{"compound": "AgCdY2", "space_group": "P4/mmm", "system": "+1.2% (001) biaxial strain", "method": "BLYP", "atomic volume [A^3/atom]": 26.1}
{"compound": "Cu3Mg5", "space_group": "Cmmm", "method": "MACE-MPA-0 (machine-learned potential)", "atomic volume [A^3/atom]": 17.2}
{"compound": "CS2", "space_group": "P42/mnm", "system": "at 3 GPa", "method": "DFT (LDA)", "atomic volume [A^3/atom]": 19.1}
{"compound": "BiIn", "space_group": "Fm-3m", "method": "WC", "atomic volume [A^3/atom]": 30.0, "measured": "BiIn (P4/nmm): volume 29.88 Å³/atom (diffraction)"}